Simulation summary

crystal, symmetry, case, method, remark, result, experiment
CsCl-type KI, -, +1.6% (110) biaxial strain, GW (G0W0 from LDA), -, theoretical VBM–CBM gap 5.16 eV, unstrained KI (Fm-3m): optical gap 5.8 eV (lowest absorption peak)
ordered Ge0.5Si0.5C, P-4m2, -1.5% (001) biaxial strain, DFT-PBE, -, out-of-plane strain normal to (001) 0.981 %, -
W2V5N7, P-6m2, -, DFT-PBEsol, -, electronic density of states near the Fermi level (within about 0.4 eV) 0.340 states/eV per atom, -
HfZr2TaN4, P4mm, -, BLYP, doubtful: it includes the strain energy of another functional's geometry, enthalpy of formation -1.43 eV atom⁻¹, -
TiMoN2, P3m1, -, WC, -, theoretical VBM–CBM gap 0.00 eV, -
Pd5IrGeSi2, Amm2, +1.5% (010) biaxial strain, DFT-r2SCAN, -, "electronic density of states near the Fermi level (within about 0.2 eV) 0.343 states/eV per atom; elastic strain energy 2.708 meV atom⁻¹; average in-plane normal stress (+ tensile, − compressive) 2.233 GPa", -
VN, P4/nmm, -, DFT-PBE, -, cell volume per atom 8.8 A^3/atom, "VN (Fm-3m): volume 8.82 Å³/atom (293 K, diffraction)"
Ba2PbSnO6, Fm-3m, -, DFT-r2SCAN, -, wavenumber of the lowest-lying optical phonon at the Brillouin zone centre (negative if imaginary) -164.7 1/cm, -
AlIn2Ga3N6, Cm, +1.5% [100] uniaxial strain, DFT-PBE, -, largest Ga–ligand distance in the first coordination shell 2.053 Å; average transverse strain -0.376 %, -
Mg2Pb, Fm-3m, +0.75% biaxial strain in the (001) plane, DFT-PBE, -, density ρ 5.094 g/cc; average nearest-neighbor distance 3.003 Å; distance from lead to the closest atom in its first coordination shell 3.003 Å; largest Pb–ligand distance in the first coordination shell 3.003 Å; out-of-plane strain normal to (001) -0.601 %, "unstrained Mg2Pb (antifluorite, Fm-3m): density 5.1 g/cm³"
HfWN, P31m, -, DFT (LDA), -, enthalpy of formation -1.09 eV atom⁻¹, -
Cr4S3Se3, R3, -, DFT-HSE06, -, theoretical lowest direct band-gap energy E_dir 0.783 eV; max. atomic spin moment m_s 3.108 μ_B, -
Ga2BiAlO6, Cm, -, DFT-PBEsol, without LO-TO splitting, ω_max(Γ) 698 1/cm, -
CdPbO2, -, "sheet, biaxial in-plane strain ε = -2%", DFT-PBEsol, doubtful, conduction band minimum below the vacuum level 2.62 eV, -
cubic perovskite PbHfO3, -, -, RPBE, -, wavenumber of the lowest-lying optical phonon at the Brillouin zone centre (negative if imaginary) -106.8 1/cm, -
α-CsPbI3, -, -, PET-OMat-S (machine-learned potential), -, cell volume per atom 52.3 A^3/atom, "CsPbI3 (Pnma): volume 47.46 Å³/atom (295 K, diffraction)"